Compound  Space group  System  measured  Theory  Remark  Result
AlCu  P-6m2  +1.6% biaxial strain in the (0001) plane  unstrained AlCu (C2/m): volume 14.03 Å³/atom (diffraction)  PBEsol+D3(BJ)-ATM  -  volume 13.1 Å³/atom
ordered AlP0.25As0.75  Amm2  +1.5% biaxial strain in the (001) plane  -  GFN1-xTB (tight binding)  -  volume 21.8 Å³/atom
CoAg  P-6m2  spins alternating (10-11) planes  -  revPBE  -  volume 15.0 Å³/atom
gamma-Zn3P2O8  P21/c  +2% uniaxial strain along [010]  -  GLLB-SC  -  electron effective mass 0.47 m_e
chalcopyrite MgSiN2  I-42d  -  MgSiN2 (Pna21): density 3140 kg/m³, or 3.14 g/cm³ (ceramic, 300 K)  DFT (PBEsol)  -  density 3.145 g/cm³; mean distance to the nearest neighbour 1.840 Å; lattice constant a 4.610 Å; lattice constant c 7.988 Å; shortest distance from Mg to another atom 2.097 Å
FeSe  P4/nmm  -  density 6.7 g/cm³ (300 K), a = 3.773, c = 5.529 Å (alpha, PbO (B10) type, X-ray diffraction)  rev-vdW-DF2  not the ground state; doubtful  density 6.170 g/cm³; mean distance to the nearest neighbour 2.300 Å; lattice constant a 3.642 Å; lattice constant c 5.470 Å; mean distance from the Se site to its 4 nearest neighbours 2.300 Å
Ag2CuSn  Pmn21  at 10 GPa  -  SevenNet-0 (machine-learned potential)  -  volume 16.3 Å³/atom
LaYIn2O6  P3m1  at 9 GPa  -  r2SCAN meta-GGA  -  calculated smallest direct gap 2.415 eV